formula & space group & method & enthalpy of formation [eV/atom] & expt. \\
\hline
In$_3$AgP$_2$Se$_2$ & P$\bar{4}$m2, #115 & r2SCAN & -0.45 & - \\
CdPb$_3$Se$_4$ & Pm$\bar{3}$m, #221 & r2SCAN+rVV10 & -0.62 & - \\
ZrCuSi2 & P4/nmm & r2SCAN & -0.54 & - \\
TiCr$_2$Te$_4$ & C2/m, #12 & r2SCAN & -0.61 & - \\
GaPrTe$_2$ & Pmc2$_1$, #26 & r2SCAN+rVV10 & -1.14 & - \\
cubic Mg$_2$Ge & - & r2SCAN & -0.35 & formation enthalpy = -120 kJ/mol (most negative of the published measurements) \\
LaMoO4 & P21/c & r2SCANh & -2.83 & - \\
Na$_2$SO$_3$ & P$\bar{3}$, #147 & r2SCAN+U+rVV10 & -1.88 & formation enthalpy = -1100.8 kJ/mol (298 K) \\
Dy2O2IBr & P4mm & r2SCAN+rVV10 & -3.18 & - \\
AuLi$_8$ & I4/mmm, #139 & r2SCAN & -0.17 & - \\
AlCo$_4$Fe$_3$ & P4/mmm, #123 & r2SCAN & -0.31 & - \\
InMg$_2$PN$_4$ & Pmn2$_1$, #31 & HSE06+D3 & -0.86 & - \\